L12 TaCo3, ε_biax = +1.6% in the (111) plane
functional: HSE06
calculated bandgap energy: 0.0 eV

BaFe2C2 (I4/mmm), ε_biax = -3% in the (001) plane
functional: MACE-MPA-0 (machine-learned potential)
E_strained − E_unstrained: 23.06 meV atom⁻¹
mean biaxial stress (tension positive): -8.591 GPa

ZrV3N4 (I4/mmm)
functional: PET-MAD-S 1.6 (machine-learned potential)
ΔHf: -1.3 eV per atom

Ti2MoRu (Fm-3m)
functional: PBEsol
ΔHf: -0.4 eV per atom

CsBaBi (P4/nmm)
functional: r2SCAN
highest Γ-point phonon frequency of the simulation cell: 106.7 cm⁻¹

In3Al2P4Sb (R3m)
functional: r2SCAN+rVV10
cell volume per atom: 25 Å^3/atom

CsIO3 (R3m)
functional: HSE06
calculated minimum vertical band gap: 4.547 eV
measured: band gap 4.2 eV (powder)

MoWB (Cmcm), cell parameters taken from NbWB
functional: r2SCAN
avg. NN distance rNN: 2.258 Å
avg. NN distance at the Mo site (6 neighbors): 2.390 Å

Sb2Al3N5 (I-4m2), 3 GPa
functional: r2SCAN
cell volume per atom: 13 Å^3/atom

Mg3CdSe4 (R-3m), on the lattice of Mg3ZnSe4
functional: HSE06
calculated bandgap energy: 2.0 eV

SrZnAgSn2 (I-4m2)
functional: r2SCAN
DOS within ~0.2 eV of EF: 0.225 states/eV per atom
Drude ħω_p (rms average over x, y and z): 4.517 eV
ωp (basal plane): 4.822 eV
ωp ∥ c: 3.835 eV
⟨ρλ⟩ (orientational average): 22.85 10⁻¹⁶ Ω m²
ρλ figure of merit for basal-plane transport: 20.51 10⁻¹⁶ Ω m²

TiSnSe4 (P-3m1)
functional: optB86b-vdW
ΔHf: -0.7 eV per atom

RhNiCuSi (F-43m)
functional: r2SCAN
D_calc: 8.990 g/cm³
avg. NN distance rNN: 2.477 Å
lattice parameter along the a axis: 5.719 Å
avg. NN distance at the Si site (8 neighbors): 2.477 Å

chalcopyrite MgSnAs2 (I-42d), cell parameters taken from CdSnAs2
functional: HISS
calculated minimum vertical band gap: 1.582 eV

PtZn2Al (P6_3/mmc)
functional: BLYP
cell volume per atom: 17 Å^3/atom

wurtzite MgTe (P63mc), -2% uniaxial strain along [11-20]
functional: LAK
E_strained − E_unstrained: 1.830 meV atom⁻¹
stress along the uniaxial loading direction (positive for tension): -0.849 GPa

ordered HfSi0.75Ge0.25 (Pmm2)
functional: r2SCAN
cell volume per atom: 20 Å^3/atom

LiRuGa2 (Fm-3m)
functional: SG4
cell volume per atom: 13 Å^3/atom
measured: volume 14.03 Å³/atom (diffraction)

Al2SiGeTe6 (Cm)
functional: evGW@r2SCAN
calculated bandgap energy: 1.9 eV

Pb2SnI6 (R-3m)
functional: LDA
bulk modulus: 17 GPa

W (Pm-3n), +1.5% biaxial strain in the (001) plane, other dimensions held
functional: GFN1-xTB (tight binding)
E_strained − E_unstrained: 16.61 meV atom⁻¹
mean biaxial stress (tension positive): 9.473 GPa

zinc silicon nitride (R3m), 6 GPa
functional: CAM-B3LYP
cell volume per atom: 10 Å^3/atom

AuCuGa2Te3Se (Cm)
functional: PBEsol
cell volume per atom: 27 Å^3/atom

Pb4Zn2S3Se3 (C2/m)
functional: HSE06
avg. NN distance at the Zn site (6 neighbors): 2.858 Å

Rb4K4Se3S (Pm)
functional: PBEsol
ΔHf: -1.1 eV per atom

In3Ga3Sb2P4 (Cm)
functional: r2SCAN
remark: without LO-TO splitting
highest phonon wavenumber at q = 0 (without LO–TO splitting): 343 cm⁻¹

antiperovskite Ba3SnO (Pm-3m)
functional: r2SCAN
lattice parameter along the a axis: 5.465 Å
D_calc: 5.562 g/cm³
avg. NN distance rNN: 2.959 Å
measured: a = 5.448 Å (antiperovskite)

NaAlSe2S (Cm)
functional: SG4
cell volume per atom: 23 Å^3/atom

HgSbAs (P3m1)
functional: r2SCAN
remark: without LO-TO splitting
highest phonon wavenumber at q = 0 (without LO–TO splitting): 195 cm⁻¹

Y2RuNi (P4/mmm)
functional: PBEsol
C33: 177.2 GPa
C44: 39.24 GPa
Drude ħω_p (rms average over x, y and z): 3.311 eV
ωp (basal plane): 2.850 eV
ωp ∥ c: 4.080 eV
⟨ρλ⟩ (orientational average): 21.84 10⁻¹⁶ Ω m²

FeOsRhGe (F-43m)
functional: PBEsol
D_calc: 13.22 g/cm³
avg. NN distance rNN: 2.581 Å
lattice parameter along the a axis: 5.961 Å
avg. NN distance at the Os site (8 neighbors): 2.581 Å

W2TiSiC4 (P3m1), -1% biaxial strain in the (0001) plane
functional: PBEsol
minimum optical phonon frequency ω_min at the Γ point (imaginary modes negative): 60.36 cm⁻¹